At the PBE+D3 level, monoclinic Bi2Hg3S2Cl8 (C2/m) shows a calculated band gap Eg of 2.9 eV. Experiment gives it a band gap of 3.26 eV (optical measurement).
According to BEEF-vdW, FeSi-type PtAl has an a of 4.930 angstrom. Measurements on it find a = 4.85 Å (cubic).
At the PBEsol level, tetragonal intermetallic YAg2 (I4/mmm) shows a formation energy per atom of -0.4 eV atom⁻¹. As measured, YAg2 (I4/mmm) has a formation enthalpy of -79.8 kJ/mol (high-temperature direct synthesis calorimetry).
At the HSEsol level, cubic perovskite KMnF3 shows a calculated smallest direct band-gap energy Eg,dir of 5.03 eV.